Simulation summary

Calculations on rock-salt mercury telluride with DFT-r2SCAN yield a density of states within about 0.4 eV of the Fermi energy of 0.485 states/eV per atom.
Calculations on orthorhombic LiCH3S3 (Pna21, no. 33) with PBE+D3(BJ) yield a lattice parameter a of 11.95 Å, a length of lattice vector b of 7.886 Å and a c of 6.010 Å.
Calculations on a (100) thin film of nickel germanide (roughly 8 Å in thickness, outermost Ge sites occupied by Si) with DFT-PBE yield a nearest-neighbor distance averaged over all atoms of 2.332 Å, a thickness t measured between outermost atomic centres of 6.915 Å and a nearest-neighbour separation between a substitutional atom and the host film of 2.302 Å.
Calculations on tetragonal Ba2Sr4PbSnO2 (P-4m2, no. 115) with LDA (VWN) (remark: doubtful: it includes the strain energy of another functional's geometry) yield an excess enthalpy over a mechanical mixture of P4/mmm Sr6PbSnO2 and P4/mmm Ba6PbSnO2 of 22.83 meV atom⁻¹.
With DFT-r2SCAN, we obtain for Ag incorporated on the Ru sublattice in tetragonal lanthanum ruthenium phosphide (LaRu2P2) (I4/mmm, no. 139) (with 25% silver) a lattice parameter a of 4.012 Å, a c of 11.43 Å, an average distance from the dopant site to its 4 nearest neighbors of 2.468 Å and a lattice volume change on a per-atom basis of 3.609 %.
With DFT-PBE, we obtain for orthorhombic BaSn intermetallic (Cmcm, no. 63) a volume of 41 Å3/atom. As measured, it has a volume of 38.53 Å³/atom (diffraction).
Calculations on the neutral Cr vacancy in rhombohedral titanium chromium carbide (TiCrC2) (R-3m, no. 166) (28-site supercell, all Δμ = 0 relative to the elemental phases) with SevenNet-l3i5 (machine-learned potential) yield an E_f of 4.1 eV.
Calculations on the (11-20) surface of R8 Ge (R-3) (17.3 Å film, hydrogen-capped) with DFT-PBE yield a conduction band minimum below the vacuum level of 4.0 eV.